Computed values

zinc-blende ZnSe in F-43m by revTPSS => shear modulus of a randomly oriented polycrystal 26.8 GPa, Young's modulus (isotropic average) 70.1 GPa, Poisson coefficient ν in the isotropic approximation 0.308, C11 82.8 GPa, C12 49.8 GPa, C13 49.8 GPa [experiment: shear modulus = 29.1 GPa, Young's modulus = 70.3 GPa, Poisson's ratio = 0.28 (sphalerite, CVD material), C11 = 81 GPa (298 K), C12 = 48.8 GPa (cubic, 293 K)]
AlB2-type ThSi2 by revPBE => length of lattice vector a 4.146 Å, cell parameter along the c axis 4.174 Å [experiment: a = 4.136, c = 4.126 Å (X-ray diffraction)]
Zr5Sn3 in P63/mcm, #193 by DFT (r2SCAN) => enthalpy of formation -0.63 eV atom⁻¹ [experiment: formation enthalpy = -570 kJ/mol, or -0.738 eV per atom]
NaCl-type CeN by PBE+D3 => spin magnetic moment μS on the cerium atom 0.16 Bohr magnetons
KCl by PBE+D3 => C33 46.1 GPa, C44 6.0 GPa, C66 6.0 GPa [experiment: C44 = 6.3 GPa (cubic, single crystal)]
rock-salt GdAs by r²SCAN+rVV10 => spin magnetic moment μS on the gadolinium atom 7.03 Bohr magnetons
columbite-(Mn) (MnNb2O6) by revPBE => high-frequency dielectric constant ε∞ 6.36
Ba6Al4(B6O13)(B6O14)(BO3)2 in P-1, #2 by revPBE => enthalpy of formation -2.62 eV atom⁻¹
ordered GaSn0.5Ge0.5S3 in Fdd2, #43 by optB86b-vdW => length of lattice vector a 7.216 Å, lattice parameter b 45.114 Å, cell parameter along the c axis 11.650 Å [experiment: a = 7.229, b = 45.366, c = 11.607 Å (298 K, diffraction, on the paper's own axes)]
red lead (Pb3O4) by r²SCAN+rVV10 => enthalpy of formation -1.20 eV atom⁻¹ [experiment: formation enthalpy = -718.6 kJ/mol, or -1.064 eV/atom (298 K, Kubaschewski thermochemical tables)]
K2Hg(CN)4 in Fd-3m by BEEF-vdW => B0 16 GPa
Ni3Ti-type ZrPd3 by PBE+D3 => length of lattice vector a 5.614 Å, cell parameter along the c axis 9.226 Å [experiment: a = 5.612, c = 9.235 Å]